DFT results

Within GLLB-SC, wurtzite ZnO (space group P63mc) (-1.5% uniaxial strain along [11-20]) is found to have a calculated band gap of 2.3 eV. In experiments on unstrained ZnO (P63mc), the band gap is 3.4 eV (0 K). Within DFT-PBE, InN is found to have a density ρ of 6.646 g/cm^3, a mean NN distance of 2.184 Å, a lattice parameter a of 3.583 Å, a c-axis length of 5.791 Å and an average In-site bond length (4 nearest neighbors) of 2.187 Å. As measured, InN (P63mc) has a density of 6.88 g/cm³ (wurtzite, 300 K) and a = 3.545, c = 5.703 Å (wurtzite, 298 K). Within PBE+U, orthorhombic Eu2ZnP2 (space group Cmc2_1, No. 36) is found to have a magnetic moment per atom of 2.8 μ_B/atom. Within DFT-r2SCAN, cubic LiRhIn2 (space group Fm-3m, No. 225) is found to have an atomic volume of 17 Å³ per atom. Within DFT-PBEsol, monoclinic ordered NiGe0.375Si0.625 (space group Cm, No. 8) is found to have a calculated band gap of 0.0 eV. Heusler TiCo2Sn was studied in vdW-DF-cx, where its mean Fermi velocity ⟨vF⟩ equals 2.177 10⁵ m/s and its maximum spin magnetic moment on a single atom equals 0.859 Bohr magnetons. Experimentally, it has an ordered moment of 1.03 μB (for Co, Moment per Co). rhombohedral Nb2CSi (space group R-3m, No. 166) was studied in DFT-r2SCAN, where its electronic DOS in a window of about ±0.2 eV centered on the Fermi energy equals 0.596 states/eV per atom and its mean Fermi velocity ⟨vF⟩ equals 4.656 10⁵ m/s. Within DFT-r2SCAN, monoclinic LaLuAl2O6 (space group Pm, No. 6) is found to have an electron band mass of 0.57 m0. BaK2S2 (space group P-3m1) (+1% uniaxial strain along [11-20]) was studied in r2SCAN+rVV10 (remark: doubtful), where its hole effective mass (harmonic mean over directions) equals 2.543 m0. Within GW (G0W0 from PBE), 2H-CrSe2 (ε_biax = +2% in the (0001) plane, all other strains zero) is found to have a calculated band gap of 0.7 eV. As measured, CrSe2 (1H (trigonal prismatic) monolayer, P63/mmc) has a band gap of 0.75 eV (monolayer, film, nanostructure, scanning tunneling spectroscopy). Within MACE-MPA-0 (machine-learned potential), monoclinic Al3Ta3N8 (space group Pm, No. 6) (-1.5% biaxial strain parallel to (001)) is found to have a strain energy of 3.782 meV per atom and a mean in-plane stress σ∥ (positive = tensile) of -3.124 GPa. orthorhombic ordered AlP0.25As0.75 (space group Pmm2, No. 25) was studied in HSE06@PBE, where its calculated band gap equals 2.0 eV. Within DFT-PBE, rhombohedral MgLu4Pd2Zn (space group R-3m, No. 166) (+2.4% biaxial strain parallel to (0001)) is found to have an atomic volume of 22 Å³ per atom. Within MACE-MPA-0 (machine-learned potential), corundum-type Ti2O3 (space group R-3c) (-0.5% biaxial strain in the (10-10) plane) is found to have an atomic volume of 11 Å³ per atom. As measured, unstrained Ti2O3 (R-3c) has a volume of 10.44 Å³/atom (diffraction). Within DFT-PBEsol, GaVC2 (space group R3m) (on the lattice of AlVC2) is found to have a mean NN distance of 1.889 Å and an average Ga-site bond length (4 nearest neighbors) of 2.022 Å. CsRbMnHgF6 (space group I-4m2) was studied in DFT-PBEsol, where its lattice parameter a equals 6.522 Å, its c-axis length equals 9.243 Å, its density ρ equals 4.966 g/cm^3 and its mean NN distance equals 2.217 Å. Within DFT-PBE, Cr2MoN3 (space group P-62m) (P-62m order with 42% unlike pairs) (remark: doubtful) is found to have an electronic DOS in a window of about ±0.4 eV centered on the Fermi energy of 0.685 states/eV per atom, a degree of spin polarisation around EF of 11.18 %, a maximum spin magnetic moment on a single atom of 0.967 Bohr magnetons and a total energy with respect to the P-62m configuration with 50% unlike-atom pairs of -0.334 meV per atom. tetragonal Zr2AgIn (space group P4mm, No. 99) was studied in r2SCAN+SOC (remark: doubtful: it includes the strain energy of another functional's geometry), where its ΔHf equals -0.1 eV per atom. orthorhombic GeSi2O6 (space group C222, No. 21) was studied in DFT-PBE, where its ΔHf equals -2.4 eV per atom. Within DFT-HSE06, tetragonal Ba3ZrTi2O9 (space group P4/mmm, No. 123) (shear strain of +4.5% between the [100] and [001] directions) is found to have a calculated direct gap Eg,dir of 3.241 eV. orthorhombic HfTi2VSi4 (space group Pmmm, No. 47) was studied in DFT-PBE, where its atomic volume equals 15 Å³ per atom. Within DFT-PBE, orthorhombic AgCuAl (space group Imm2, No. 44) (ε_[001] = +1%, uniaxial) is found to have a longest center-to-vertex distance in the Cu coordination polyhedron of 3.222 Å and a mean strain normal to the load axis of -0.416 %. Within DFT (LDA), rhombohedral SnGeSeTe (space group R3m, No. 160) (ε_[0001] = +2%, uniaxial) is found to have a lowest q = 0 optical phonon frequency ν_opt (minus sign if imaginary) of 69.76 cm-1. Within DFT-PBEsol, WMo2 (space group P-3m1) is found to have a ΔHf of 0.0 eV per atom.